First-principles data

[the Hubbard-I limit (on PBEsol, with multiplets scaled to measurement)] Eu2PdTl in P4/mmm: f ion's valence in the Hubbard-I limit = 2
[the Hubbard-I limit (on PBEsol, with multiplets scaled to measurement)] TmScTeS2 in Pmmn: f ion's valence in the Hubbard-I limit = 3, energy to bring an electron from the filled bands into the f shell, in the Hubbard-I limit = 3.0 eV
[the Hubbard-I limit (on PBEsol, with multiplets scaled as the lanthanides' are)] USbS in P4/nmm: f ion's valence in the Hubbard-I limit = 3, energy to bring an electron from the filled bands into the f shell, in the Hubbard-I limit = 4.7 eV
[the Hubbard-I limit (on PBEsol, with multiplets scaled to measurement)] europium(II) carbonate (EuCO3) in R3m: f ion's valence in the Hubbard-I limit = 2